Computed values

Crystal	Space group	System	Method	Remark	Result	measured
CuN3	I41/amd	at 2 GPa	HSE06 hybrid DFT	-	calculated direct gap E_g,dir 1.908 eV	CuN3 (I41/a) at ambient pressure: band gap 4.17 eV
C10H12N2O8S2	#2	biaxial ε_∥ = -2%, (001) plane	DFT-LDA	-	calculated direct gap E_g,dir 3.126 eV	-
K3RhClF5	#8	-	vdW-DF-cx	-	calculated direct gap E_g,dir 1.975 eV	-
Ba3V2O8	R-3m	+2% biaxial strain in the (0001) plane, other dimensions held	evGW@r²SCAN	-	calculated direct gap E_g,dir 7.385 eV	unstrained Ba3V2O8 (rhombohedral, R-3m): optical gap 4.0 eV (fundamental absorption boundary, optical absorption)
baddeleyite (ZrO2)	-	under +3% shear between [010] and [100]	r2SCAN meta-GGA	-	calculated direct gap E_g,dir 4.171 eV	unstrained ZrO2 (monoclinic, P21/c): smallest direct gap 5.3 eV (electron energy loss spectroscopy)
AgBiSiSe4	#82	-	WC	-	calculated direct gap E_g,dir 1.214 eV	-
S	#14	biaxial ε_∥ = +2%, (010) plane	revM06	-	calculated direct gap E_g,dir 5.090 eV	-
Ca3AsBrCl2	#123	-	HSE06 hybrid DFT	-	calculated direct gap E_g,dir 2.642 eV; Voigt–Reuss–Hill shear modulus 26.00 GPa; Young's modulus E in the Hill approximation 63.69 GPa; elastic stiffness constant C11 87.06 GPa; elastic stiffness constant C12 12.21 GPa; elastic stiffness constant C13 13.85 GPa	-
MgCd2Zn4Te7	#160	biaxial ε_∥ = +1.5%, (0001) plane	optB88-vdW	-	calculated direct gap E_g,dir 0.860 eV	-
Na3TaF8	#15	-	HSE06 hybrid DFT	-	calculated direct gap E_g,dir 6.703 eV	-
Ba3As2S8	#164	-	r2SCAN meta-GGA	-	calculated direct gap E_g,dir 1.586 eV	-
Pb2LaBiO6	C2/m	-	evGW0@r²SCAN	-	calculated direct gap E_g,dir 3.079 eV	-
Pb7SnS6Se2	#10	+3% (100) biaxial strain, out-of-plane dimension fixed	TM	-	calculated direct gap E_g,dir 0.303 eV	-
CdSrSc4O8	#162	-	HSE06 hybrid DFT	-	calculated direct gap E_g,dir 2.053 eV	-
C16H8Br2P2O2	P21/c	-	r²SCAN+D3(BJ)	doubtful: the cells may differ in a second way, such as a distortion that only some of them made, so their differences needn't come from the stated change	calculated direct gap E_g,dir 0.988 eV	-
SrGa2AsPO7	#146	-	sX-LDA	-	calculated direct gap E_g,dir 4.523 eV	-